DFT results

formula	space group	system	method	result	lab value
wolframite-type indium vanadate	-	+1.5% (001) biaxial strain	DFT-PBEsol	volume 11.1 Å³ per atom	unstrained InVO4 (Cmcm): volume = 13.53 Å³/atom (diffraction)
trigonal Mg2HgZn3Te6	P3m1	-	DFT-HSE06	computed band gap 1.41 eV	-